Simulation summary

compound  space group  system  method  remark  result  experiment
TlGa5O6H6F12(-112) slab  P-1  -  r2SCAN meta-GGA  perhaps lowered by a distortion  γ_surf 0.65 J m⁻²  -
Ir2K6O9  Cmcm  -  r2SCAN meta-GGA  -  shear modulus 12 GPa; elastic modulus 32 GPa  -
scheelite VDyO4  -  ion: H, by: interstitial, directions: 3  a search for hops corrected in HSE06 (with a learned potential, which alone relaxed some or all structures)  -  HSE06 3D percolation barrier for interstitial H migration 0.60 eV  -
Nb7S2  I4/mmm  -  r2SCAN+D4  -  net spin moment 0.00 μB per atom  -
ScCo2P2  I4/mmm  interstitial H  r2SCAN meta-GGA  in a cell of 40 atoms  H binding energy (one added atom) -1.06 eV; change in cell volume induced by one extra hydrogen atom 3.2 Å^3  -
Bi4O7  P-1  -  HSE06 hybrid DFT  -  computed Eg^dir 2.29 eV; computed band gap in the presence of spin-orbit coupling 2.13 eV  band gap 1.89 eV (optical gap quoted from earlier work)
W5O12F6  P1  -  r2SCAN+rVV10  -  mass per unit volume 6.36 g/cm³; signed distance to the hull of all other phases (positive above) 35 meV/atom; cohesive energy (E_coh) 6.04 eV per atom  -
Mo6Ta3CsSi18N36  P-6m2  -  r2SCAN meta-GGA  -  bulk modulus 74 GPa  -
ordered Ta0.25Nb0.75N(10-12) slab  P-6m2  -  r2SCAN meta-GGA  -  γ_surf 3.00 J m⁻²  -
Pt3NiCs2Ge4  C222  -  r2SCAN meta-GGA  -  net spin moment 0.00 μB per atom  -
SnKP  P6_3mc  -  r2SCAN meta-GGA  -  net spin moment 0.00 μB per atom  -
Be2ZnMgTe4  P2_1  -  r2SCAN+rVV10  -  mass per unit volume 4.88 g/cm³; signed distance to the hull of all other phases (positive above) 30 meV/atom; cohesive energy (E_coh) 3.25 eV per atom  -